formula  symmetry  system  functional  remark  result  lab value
Fe4Pt4Ni5  P-1  -  PBEsol  -  electronic density of states near the Fermi level (within about 0.4 eV) 0.911 states/eV per atom; spin polarization near the Fermi level -47.06 %; largest atomic spin magnetic moment 2.929 μB  -
AuPd3Sr4Zn4  Pm  -  PET-OMat-S (machine-learned potential)  -  K0 49 GPa  -
NiAg11Sn4  Pmm2  -  LDA  -  electronic density of states near the Fermi level (within about 0.4 eV) 0.337 states/eV per atom  -
Ag3Au  C2/m  (010) slab, 4.3 Å film  r2SCAN  doubtful  work function Φ 4.51 eV  -
KCuFCl2  I4/mcm  (100) surface, 3.5 Å film  LDA  doubtful: it includes the strain energy of another functional's geometry  E_surf 0.36 J/m^2  -
Ta2MoGe2Si4  C2  (001) surface, 6.6 Å film  HSE06  doubtful: it includes the strain energy of another functional's geometry  E_surf 2.23 J/m^2  -
AlPSiS  P3m1  sheet, 1 layer  rVV10  -  calculated electronic band gap 2.04 eV  -
InGa4P4Sb  Imm2  neutral Ga-on-P antisite (next to 4 Ga), 30-atom cell, from the pure elements  HSE06  doubtful: it includes the strain energy of another functional's geometry  E_f 2.63 eV  -
tellurium(VI) oxide (TeO3)  R-3c  In substituting for Te, 1 in 8  rev-vdW-DF2  -  calculated width of the largest electronic gap close to EF 1.215 eV; calculated energy gap between occupied and unoccupied states 0.000 eV  undoped TeO3 (R-3c): optical gap 3.1 eV (at an unstated temperature, by diffuse reflectance)
post-perovskite calcium iridate  -  (110) slab, 9.0 Å film  PBEsol  doubtful  electronic density of states near the Fermi level (within about 0.2 eV) 0.473 states/eV per atom; largest atomic spin magnetic moment 0.000 μB  -
Al5CuHf  P4/mmm  -  r2SCAN+SOC  -  electronic density of states near the Fermi level (within about 0.4 eV) 0.400 states/eV per atom  -
C2MoTa  P3  Nb substituting for Ta (site 1 of 3), 1 in 9  PBEsol  -  electronic density of states near the Fermi level (within about 0.4 eV) 0.314 states/eV per atom  -
Bi2Sb2STe5  -  neutral Te vacancy (site 3 of 5) in a sheet, 20-atom cell, from the pure elements  MACE-MPA-0 (machine-learned potential)  -  E_f 1.00 eV  -
BPt3  P6_322  S substituting for B, 1 in 6  MACE-MPA-0 (machine-learned potential)  -  energy of substitution 1.38 eV  -
antimony oxysulfide (Sb2OS2)  C2/m  -  SevenNet-0 (machine-learned potential)  -  mean atomic volume 23.9 A^3/atom  Sb2OS2 (P-1): volume 21.36 Å³/atom (diffraction)
scheelite-type yttrium orthoarsenate  I4_1/a  -  AM05  -  calculated electronic band gap 3.99 eV  -
AsMnRb  P4/nmm  neutral Rb vacancy, 24-atom cell  PBEsol+DMFT  -  largest screened d-shell local moment in the paramagnetic phase 3.301 μB; largest instantaneous d-electron local moment 3.521 μB  -
AlGa5N5P  Cm  C substituting for N (site 4 of 5), 6.67% C  PBEsol+D3(BJ)  -  calculated energy gap between occupied and unoccupied states 0.000 eV  -
rubidium nickel tribromide (RbNiBr3)  P6_3/mmc  (11-20) slab, 14.5 Å film  HSE06  not the ground state  magnetic moment per atom 0.40 μB per atom  -
caesium uranyl chloride (Cs2UO2Cl4)  C2/m  neutral Cs vacancy, 36-atom cell  r2SCAN  -  total spin magnetic moment of the cell 1 μB; largest atomic spin magnetic moment 0.066 μB  -
Mo3Ti  -  (010) slab, about 9 Å thick ({110} on the underlying cubic axes), with Ta for the outermost Ti  r2SCAN  -  work function Φ 4.66 eV  -
HfNZr2  Immm  neutral interstitial O, 36-atom cell  HSE06  -  electronic density of states near the Fermi level (within about 0.4 eV) 0.375 states/eV per atom  -
Co5Fe2Ni3  P3m1  -  MACE-MPA-0 (machine-learned potential)  -  K0 169 GPa  -
anhydrous calcium sulfate (CaSO4)  P6_422  neutral S vacancy, 54-atom cell, from the pure elements  PBEsol  -  E_f 9.53 eV  -